DFT results

| crystal | space group | case | functional | calculated band-gap energy [eV] | expt. |
|---|---|---|---|---|---|
| lanthanum scandium oxide (LaScO3) | #161 | - | r²SCAN+D3(BJ) | 4.7 | LaScO3 (Pnma): band gap = 6.0 eV (onset of optical conductivity) |
| aluminum orthotantalate (AlTaO4) | #65 | at the lattice parameters of GaTaO4 | PBEsol0 | 4.1 | - |
| MgCdZn2Te2S2 | #3 | - | HSE06 | 1.9 | - |
| RbNaZn2As2 | #164 | at the lattice parameters of RbNaZn2P2 | evGW0@PBEsol | 1.2 | - |
| SbAsO4 | #88 | - | BEEF-vdW | 2.1 | - |
| Ga3VO7 | #160 | - | sX-LDA | 5.0 | - |
| MoNbS2Se2 | P-6m2 | - | rVV10+SOC | 0.0 | - |
| Sn3SeS5 | #156 | under biaxial strain of +0.75% in the (0001) plane | HSE06+D3(BJ) | 1.7 | - |